Simulation summary

Compound  Symmetry  Method  Result  measured
BiSbSe₂Te  Cm, monoclinic  HSE06@PBE  calculated band gap 0.73 eV  BiSbSe2Te (alloy, R-3m): band gap 0.16 eV (300 K, onset of infrared transmittance)
Sn₂CGe  R3m, rhombohedral  PBE  density of states within about 0.2 eV of the Fermi level 0.180 states/eV per atom; mean Fermi velocity 4.428 10⁵ m/s  -